| Compound | Symmetry | Case | Functional | Result | experimental value |
|---|---|---|---|---|---|
| FeB-type titanium monosilicide | Pnma | uniaxial [001] strain of +0.75% | DFT-PBE | lattice parameter along the a axis 6.520 angstrom; unit cell dimension b 3.642 angstrom; length of lattice vector c 5.045 angstrom; crystallographic density Dx 4.212 g/cm^3; mean nearest-neighbour (NN) spacing 2.494 angstrom; shortest bond length from Si to its first coordination sphere 2.408 angstrom | TiSi (Pnma): a = 6.55, b = 3.64, c = 4.99 Å (published cell of synthetic TiSi, on the paper's own axes); unstrained TiSi (Pnma): density = 4.21 g/cm³ (X-ray) |
| TiPdSi2 | Pmn21 | - | DFT-PBEsol | lattice parameter along the a axis 3.907 angstrom; unit cell dimension b 5.731 angstrom; length of lattice vector c 5.040 angstrom; crystallographic density Dx 6.194 g/cm^3; mean nearest-neighbour (NN) spacing 2.529 angstrom | - |
| V5B2Si T2 phase | - | +2% (001) biaxial strain | DFT-r2SCAN | lattice parameter along the a axis 5.873 angstrom; length of lattice vector c 10.60 angstrom; crystallographic density Dx 5.533 g/cm^3; mean nearest-neighbour (NN) spacing 2.203 angstrom; shortest bond length from V to its first coordination sphere 2.241 angstrom; d_max from V to its first coordination shell 2.649 angstrom | unstrained V5B2Si (I4/mcm): a = 5.81, c = 10.79 Å (diffraction) |
| AlAgPtRu | F-43m | - | DFT-PBEsol | lattice parameter along the a axis 6.156 angstrom; crystallographic density Dx 12.27 g/cm^3; mean nearest-neighbour (NN) spacing 2.666 angstrom | - |
| AgLuK2I6 | Fm-3m | - | DFT-PBEsol | lattice parameter along the a axis 11.72 angstrom; crystallographic density Dx 4.631 g/cm^3; mean nearest-neighbour (NN) spacing 3.169 angstrom | - |
| Mo3WS4Te4 | P3m1 | uniaxial [11-20] strain of -2.25% | rev-vdW-DF2 | lattice parameter along the a axis 3.344 angstrom; length of lattice vector c 26.70 angstrom; crystallographic density Dx 7.232 g/cm^3; mean nearest-neighbour (NN) spacing 2.547 angstrom; shortest bond length from S to its first coordination sphere 2.420 angstrom; d_max from S to its first coordination shell 2.463 angstrom | - |
| Ga2In6Te3Se5 | Pm | -1% (001) biaxial strain | r2SCAN+D3(BJ) | lattice parameter along the a axis 6.982 angstrom; unit cell dimension b 4.020 angstrom; length of lattice vector c 17.29 angstrom; crystallographic density Dx 5.495 g/cm^3; mean nearest-neighbour (NN) spacing 2.623 angstrom; shortest bond length from Ga to its first coordination sphere 2.490 angstrom | - |
| MoZrS4 | P2/m | - | rVV10 | lattice parameter along the a axis 5.829 angstrom; unit cell dimension b 3.473 angstrom; length of lattice vector c 6.048 angstrom; crystallographic density Dx 4.279 g/cm^3; mean nearest-neighbour (NN) spacing 2.494 angstrom; angle between the a and c axes of the conventional cell 90.22 deg | - |